First-principles data

Crystal; Symmetry; System; Method; Remark; Result; measured
3R-CuScO2; -; -; rigid-ion Morse (force field); -; volume 12.7 Å³ per atom; volume 12.75 Å³/atom (diffraction)
ZnTe; Pnma; -; HSE; doubtful: the cell may not be fully relaxed; calculated band gap 2.38 eV; ZnTe (zincblende, F-43m): band gap 2.3 eV
HfTiSn; I4mm; -; GGA-PBEsol; -; resistivity at 300 K 57.3 μΩ cm; -
tetragonal NbZrCB; P4/mmm; -; r²SCAN; -; "resistivity from phonons at 300 K (in the basal plane) 32.64 μΩ cm; resistivity from phonons at 300 K (along c) 29.83 μΩ cm; electron-phonon coupling constant λ 0.397; electrons' mean free path at 300 K 11.62 nm"; -
Cs2SrHgCl6; Fm-3m; -; PET-MAD-S 1.6+D3(BJ) (machine-learned potential); -; volume 32.6 Å³ per atom; -
cubic calcium hexafluoroplumbate (CaPbF6); Fm-3m; at 6 GPa; HSE; -; calculated smallest direct gap 6.516 eV; -
orthorhombic ScLuS2BrCl; Pmm2; -; SevenNet-l3i5+D3(BJ) (machine-learned potential); without LO-TO splitting; top optical phonon 323 cm⁻¹; -
monoclinic InZnSr; C2/m; -; BEEF-vdW; -; volume 28.1 Å³ per atom; -